Calculated properties

compound  symmetry  system  measured  theory  remark  result
ordered Hf0.5Zr0.5O2  #11  -  -  RPBE  -  computed smallest direct gap 4.495 eV
cubic boron arsenide  -  (110)-oriented surface, 10.1-Å-thick slab  -  GGA-PBEsol  -  surface energy 1.70 J/m²
ordered AlSe0.5S0.5  -  Cd_Al center (next to 1 Al and 3 S) in a sheet, Cd doping level: 7.14%  -  DFT-LDA  doubtful  ionization potential 5.83 eV
ordered GaAs0.5Sb0.5  #156  (11-20)-oriented surface, 4.2-Å-thick slab  -  GGA-PBE  -  mean distance to the nearest neighbour 2.487 Å; distance between the film's outermost nuclei 2.914 Å; shortest distance between two atoms 2.435 Å
CrVP2  Imm2  (010) surface, 9.4 Å film  -  DFT-LDA  doubtful  surface energy 3.11 J/m²
2-manganese tetraphosphide  #2  -  a = 5.861, b = 5.104, c = 5.836 Å (diffraction, on the paper's own axes), density = 4.065 g/cm³ (triclinic 2-layer (2L), 298 K, X-ray density)  GGA-PBE  -  lattice constant a 5.112 Å; lattice constant b 5.836 Å; lattice constant c 5.866 Å; density 4.055 g/cm³; mean distance to the nearest neighbour 2.217 Å; shortest distance between two atoms 2.193 Å
InBP2  #160  -  -  GGA-PBEsol  -  density of states within about 0.4 eV of the Fermi level 0.116 states/eV per atom
Sr2GaVO6  #225  Cl_O center, sublattice concentration 1/24  -  HSEsol  -  computed gap between filled and empty levels 2.263 eV; net spin moment of the cell 1 μB; largest spin moment on one atom 0.775 μB
Sn2CGe  #160  (11-20)-oriented surface, 7.9-Å-thick slab  -  GGA-PBE  -  mean distance to the nearest neighbour 2.300 Å; distance between the film's outermost nuclei 7.424 Å; shortest distance between two atoms 2.134 Å
Li4PH  #88  (001)-oriented surface, 12.1-Å-thick slab  -  r²SCAN  -  distance between the film's outermost nuclei 10.62 Å
Ti6AlSiC4  #187  B_C center (site 1 of 2), sublattice concentration 1/16  -  r²SCAN  -  substitution energy 1.48 eV
LiNaAg2O2  C2/c  neutral Ag-on-Na antisite, 24-atom cell, from the pure elements  -  r²SCAN  doubtful: it includes the strain energy of another functional's geometry  formation energy 1.70 eV
Tl2ClBr  R-3m  -  -  vdW-DF-C09  -  volume 33.8 Å³ per atom
BPS4 (boron thiophosphate)  #23  Va_P (q = 0) center, biaxially strained by +2.4% in the (001) plane, supercell of 36 atoms, pure-element chemical potentials  -  rev-vdW-DF2  -  formation energy 2.72 eV
ordered Sc0.75In0.25N  #47  -  -  HSE  -  computed widest gap near the Fermi level 1.672 eV; computed gap between filled and empty levels 1.672 eV
FeSbO4 (iron antimonate)  #65  F_O center (next to 1 Fe and 2 Sb), sublattice concentration 1/16  -  r²SCAN+rVV10  doubtful  net spin moment of the cell 0.111 μB; largest spin moment on one atom 3.899 μB